Computed values

| compound | symmetry | system | functional | remark | result | expt. |
|---|---|---|---|---|---|---|
| fcc Cu | - | uniaxial strain ∥ [001]: +2% | r2SCAN meta-GGA | - | density of electronic states g(E) within roughly 0.2 eV on either side of the Fermi level 0.286 states/eV per atom; Fermi-surface average of v$_{F}$ 11.39 10⁵ m/s; orientationally averaged unscreened plasma frequency 9.257 eV; intraband plasma frequency ω$_{p}$ (E ∥ ab) 9.251 eV; c-axis Drude plasma frequency 9.270 eV; ρ$_{0λ}$ averaged over transport directions 6.581 10⁻¹⁶ Ω m² | unstrained Cu (Fm-3m): plasma energy = 8.8 eV (Drude fit to optical data), plasma energy = 9 eV (approximate, Drude plasma energy) |
| TaWAs2 | Imm2 | - | optPBE-vdW | - | density of electronic states g(E) within roughly 0.2 eV on either side of the Fermi level 0.387 states/eV per atom; Fermi-surface average of v$_{F}$ 4.659 10⁵ m/s | - |
| Pt$_{6}$CdAg$_{3}$ | Pm | (010) in-plane biaxial strain of +0.75% | r2SCAN+SOC | - | density of electronic states g(E) within roughly 0.2 eV on either side of the Fermi level 0.540 states/eV per atom | - |
| HfZrN$_{2}$ | P6$_{3}$/mmc | - | DFT-LDA | - | density of electronic states g(E) within roughly 0.2 eV on either side of the Fermi level 0.100 states/eV per atom | - |
| Ni$_{2}$Ag$_{3}$ | R$\bar{3}$m | - | r2SCAN meta-GGA | - | density of electronic states g(E) within roughly 0.2 eV on either side of the Fermi level 0.769 states/eV per atom; spin polarization ratio near the Fermi energy -58.13 %; largest atomic spin magnetic moment 0.537 Bohr magnetons | - |
| Hf$_{2}$GaC | P6$_{3}$/mmc | - | SOGGA | - | density of electronic states g(E) within roughly 0.2 eV on either side of the Fermi level 0.284 states/eV per atom | - |
| NbCoGe | P6$_{3}$mc | - | r2SCAN meta-GGA | - | density of electronic states g(E) within roughly 0.2 eV on either side of the Fermi level 0.240 states/eV per atom | - |
| RhIn2 | I4/mcm | - | DFT (PBEsol) | doubtful | density of electronic states g(E) within roughly 0.2 eV on either side of the Fermi level 0.524 states/eV per atom | - |
| Nb$_{2}$Pd$_{3}$ | Immm | uniaxial strain ∥ [010]: +3% | DFT-LDA | - | density of electronic states g(E) within roughly 0.2 eV on either side of the Fermi level 0.736 states/eV per atom | - |
| LaHf$_{2}$Ga$_{2}$ | I4/mmm | - | HSE06 hybrid DFT | - | density of electronic states g(E) within roughly 0.2 eV on either side of the Fermi level 0.797 states/eV per atom | - |
| W2CSi | Pmc21 | - | r2SCAN+D3(BJ) | - | density of electronic states g(E) within roughly 0.2 eV on either side of the Fermi level 0.385 states/eV per atom | - |
| ScZr$_{2}$Mg | I$\bar{4}$m2 | - | optPBE-vdW | - | density of electronic states g(E) within roughly 0.2 eV on either side of the Fermi level 1.225 states/eV per atom; Fermi-surface average of v$_{F}$ 2.385 10⁵ m/s; orientationally averaged unscreened plasma frequency 3.095 eV; intraband plasma frequency ω$_{p}$ (E ∥ ab) 3.227 eV; c-axis Drude plasma frequency 2.812 eV; ρ$_{0λ}$ averaged over transport directions 14.31 10⁻¹⁶ Ω m² | - |
| CrTiWN$_{3}$ | P3m1 | - | r2SCAN+rVV10 | - | density of electronic states g(E) within roughly 0.2 eV on either side of the Fermi level 0.398 states/eV per atom | - |
| WTiSi$_{3}$C$_{5}$ | P3m1 | uniaxial strain ∥ [11$\bar{2}$0]: -1.6% | HISS | doubtful: the cells may differ in a second way, such as a distortion that only some of them made, so their differences needn't come from the stated change | density of electronic states g(E) within roughly 0.2 eV on either side of the Fermi level 0.135 states/eV per atom; total energy per atom referenced to zero strain -0.336 meV atom⁻¹; uniaxial stress (tension positive) -4.474 GPa | - |
| Ir$_{3}$Si$_{2}$Al | P4/mmm | - | r2SCAN meta-GGA | - | density of electronic states g(E) within roughly 0.2 eV on either side of the Fermi level 0.231 states/eV per atom | - |
| Ti$_{3}$VCN$_{3}$ | P4mm | - | r2SCAN meta-GGA | - | density of electronic states g(E) within roughly 0.2 eV on either side of the Fermi level 0.482 states/eV per atom | - |
| PtAu$_{2}$Cu | Cmmm | - | MS2 | - | density of electronic states g(E) within roughly 0.2 eV on either side of the Fermi level 0.334 states/eV per atom; Fermi-surface average of v$_{F}$ 7.811 10⁵ m/s | - |
| ZrSeTe | C2/m | +0.8% uniaxial strain along [100] | vdW-DF-cx | - | density of electronic states g(E) within roughly 0.2 eV on either side of the Fermi level 0.143 states/eV per atom | - |
| NiGe$_{2}$ | Pnnm | - | HISS | - | density of electronic states g(E) within roughly 0.2 eV on either side of the Fermi level 0.219 states/eV per atom | - |
| WV | Pm$\bar{3}$m | - | HSE06 hybrid DFT | - | density of electronic states g(E) within roughly 0.2 eV on either side of the Fermi level 0.707 states/eV per atom; Fermi-surface average of v$_{F}$ 6.595 10⁵ m/s | - |
| Hf2ZrS4Te2 | P3m1 | at 1 GPa | rVV10 | - | density of electronic states g(E) within roughly 0.2 eV on either side of the Fermi level 0.271 states/eV per atom | - |
| PdAl$_{2}$Se$_{4}$ | I$\bar{4}$2m | - | LDA (VWN) | - | density of electronic states g(E) within roughly 0.2 eV on either side of the Fermi level 0.646 states/eV per atom | - |
| RhSn$_{2}$ | I4/mcm | - | r2SCAN meta-GGA | - | density of electronic states g(E) within roughly 0.2 eV on either side of the Fermi level 0.367 states/eV per atom; orientationally averaged unscreened plasma frequency 5.060 eV; intraband plasma frequency ω$_{p}$ (E ∥ ab) 5.418 eV; c-axis Drude plasma frequency 4.254 eV; ρ$_{0λ}$ averaged over transport directions 15.07 10⁻¹⁶ Ω m²; basal-plane resistivity scaling figure of merit (ρ$_{0λ}$) 13.54 10⁻¹⁶ Ω m² | - |
| Ti$_{2}$TaSn | Cmcm | - | HSE03 | - | density of electronic states g(E) within roughly 0.2 eV on either side of the Fermi level 0.730 states/eV per atom | - |